1. wolframite-type InVO4 (P2/c): PET-OMAD-S (machine-learned potential) volume 11.0 Å^3/atom; vs experiment: InVO4 (Cmcm): volume = 13.53 Å³/atom (diffraction)
2. monoclinic Sc₄CB (P2/m): HSE06 volume 19.2 Å^3/atom
3. orthorhombic K₃CuO₂ (Ibam): r2SCAN formation energy from the elements -1.10 eV per atom
4. NaGaSe2O8 (C2/m), on the lattice of AgGaSe2O8: HSE12s calculated energy band gap 5.55 eV
5. orthorhombic Y₄BiAsO₄ (Cmmm): MACE-MPA-0 (machine-learned potential) Debye characteristic temperature from elastic data 280.5 K
6. Fe2P-type Pd₂Ge: r2SCAN+D3(BJ)-ATM volume 14.9 Å^3/atom
7. monoclinic NbPt₂Ge₃ (Pm): HSE06 formation energy from the elements -0.46 eV per atom
8. tetragonal HfThCl₈ (I4̄m2), (110) biaxial strain, ε = +1.5%: PBEsol frequency of the lowest Γ-point optical mode (negative values denote imaginary frequencies) 34.60 cm-1, average electronic part of the relative permittivity 4.179, direction-averaged n(0) 2.044
9. tetragonal MgYPt₂ (P4/mmm): PBEsol (remark: doubtful) Drude plasma energy ħω_p along the c axis 4.048 eV
10. BeAg2GeS4 (I-42m), on the lattice of BeAg2SnS4: DD-r2SCANH+SOC calculated min. direct gap 2.003 eV
11. monoclinic HgGa₂S₂Se₂ (C2), shear strain of +3% between the [100] and [010] directions: HSE06 calculated energy band gap 2.14 eV
12. cubic Ti₄N (Pm3̄m), at the lattice parameters of Zr₄N: SCAN spin polarization ratio near the Fermi energy -30.29 %, maximum atom-resolved spin moment 0.982 μ_B
13. monoclinic Ba₂BiNbO₆ (C2/m), uniaxial ε_[001] = +1.6%, ε⊥ = 0: r2SCAN ΔE vs. the undeformed cell 2.881 meV/atom, uniaxial stress (tension positive) 3.607 GPa
14. tetragonal TiVSi (P4/nmm): HSE06 (remark: without LO-TO splitting) maximum zone-center phonon frequency (no LO-TO splitting) 419 cm-1
15. rhombohedral CuPd₃Ni₄ (R3̄m): r2SCAN mean density of states in a window of roughly ±0.4 eV centred on EF 0.781 states/eV per atom, spin polarization ratio near the Fermi energy -59.65 %, highest Γ-point phonon frequency of the simulation cell 294.9 cm-1, maximum atom-resolved spin moment 0.928 μ_B, mixing enthalpy with respect to R3̄m PdNi and R3̄m CuNi 13.55 meV/atom
16. orthorhombic CdP₂: r2SCAN+D3(BJ)-ATM static dielectric constant 10.5
17. Ba4H4AtCl3 (I4mm): PBEsol CBM effective mass 0.54 m0
18. SrAgSCl (P4/nmm): MGGAC calculated min. direct gap 2.002 eV
19. rhombohedral LiThNTe (R3̄m): PBEsol CBM effective mass 0.46 m0
20. W2Ru5Ir (Amm2): SCAN mean density of states in a window of roughly ±0.2 eV centred on EF 0.804 states/eV per atom
21. orthorhombic Co₂N (Pnnm), shear strain of +1.8% between the [010] and [100] directions: r2SCAN frequency of the lowest Γ-point optical mode (negative values denote imaginary frequencies) 119.5 cm-1
22. CaRuGa2 (P4/mmm): optB88-vdW volume 17.9 Å^3/atom
23. NbTe (P63/mmc): HSE06 mean density of states in a window of roughly ±0.2 eV centred on EF 0.566 states/eV per atom, mean Fermi velocity ⟨vF⟩ 5.490 10⁵ m/s
24. rhombohedral SrSnTe₂ (R3̄m): PBEsol volume 34.1 Å^3/atom
25. tetragonal La₅NaS₈ (I4̄): HSE06 calculated min. direct gap 2.869 eV
26. NaInGeO4 (I-4): MS-PBEl calculated min. direct gap 3.124 eV
27. Ruddlesden-Popper Ba2SnO4 (I4/mmm), +4.5% shear strain between [001] and [100]: rigid-ion Morse (force field) frequency of the lowest Γ-point optical mode (negative values denote imaginary frequencies) 86.40 cm-1
28. tetragonal ZrTiAg (I4mm), uniaxially strained by -2% along [100]: r2SCAN+D3(BJ) volume 18.6 Å^3/atom
29. InSb3SeTe5 (R3m): optB88-vdW (remark: doubtful: it includes the strain energy of another functional's geometry) formation energy from the elements -0.18 eV per atom
30. InAu2Al (P4/mmm): AM05 volume 18.3 Å^3/atom
31. cubic TiNbTa₄ (F4̄3m), at the lattice parameters of TiNbCr₄: PBEsol mean density of states in a window of roughly ±0.2 eV centred on EF 0.828 states/eV per atom
32. monoclinic Li₂Tl₂STe₃ (C2): r2SCAN+D3(BJ)-ATM calculated energy band gap 0.95 eV